DFT-HSE06 gives zircon-type VLuO4 (I41/amd, #141) a computed band gap of 4.48 eV. Measurements on it find a band gap of 3.87 eV (luminescence excitation spectra).
r2SCAN+rVV10 gives GeH2I2 (Fmm2, #42) a computed least direct gap of 3.46 eV.
vdW-DF-cx gives ordered GaSe0.75S0.25 (Pm, #6) a net magnetic moment of 0.00 μB per atom.
PBEsol, Reuss's bound at 300 K gives MgHo3C (Pm-3m, #221) a Reuss bulk modulus at 300 K by PBEsol of 70 GPa.
DFT-r2SCAN predicts that Ir2BaBP (P4/mmm, #123) has a net magnetic moment of 0.00 μB per atom.
r2SCAN's bands fitted to HSE06's (with spin-orbit coupling) predicts that BeICl (Cmmm, #65) (temperature: 300, bands: hse06, carriers: holes, doping: 19) has a band gap of the bands used, in HSE06 with spin-orbit coupling of 5.18 eV.
DFT-r2SCAN gives BiPbNb6 (Pm-3, #200) a formation energy of -0.01 eV per atom.
vdW-DF-cx predicts that SnS (Pnma, #62) has a formation energy of -0.52 eV per atom. When it is measured, the formation enthalpy is -100 kJ/mol (298 K).
DFT-r2SCAN gives Ti3In5 (Cmmm) a formation energy of -0.21 eV per atom.
r2SCAN+rVV10 predicts that Ca3GeSe4 (R3m, #160) has a mean electron effective mass of 0.25 electron masses.
r2SCAN+rVV10 gives AlCaCsTe3 (Cmcm, #63) a computed band gap of 1.66 eV.
rev-vdW-DF2 gives ZnSb2Br2 (R-3m) a formation energy of -0.42 eV per atom.
PBEsol, harmonic gives AlB2-type ScB2 a lowest optical phonon at Γ (negative if imaginary) by PBEsol of 426 cm⁻¹, a highest phonon at Γ without the LO shift by PBEsol of 768 cm⁻¹, a lowest phonon among the waves that double the cell (negative if imaginary) by PBEsol of 264 cm⁻¹, a most imaginary phonon (negative, or 0 if there is none) by PBEsol of 0 cm⁻¹, a top of the phonon spectrum by PBEsol of 803 cm⁻¹ and a mean phonon frequency by PBEsol of 492 cm⁻¹.
phonons alone in r2SCAN, at 300 K gives ZnCa (Pm-3m, #221) a mean free path of electrons at 300 K in r2SCAN of 7.5 nm.
DFT-PBEsol predicts that ThNTe (P4/nmm, #129) has a volume of 23.0 Å³ per atom.
DFT-r2SCAN predicts that ordered Rb1.5K0.5PdO2 (C2, #5) has a formation energy of -1.13 eV per atom.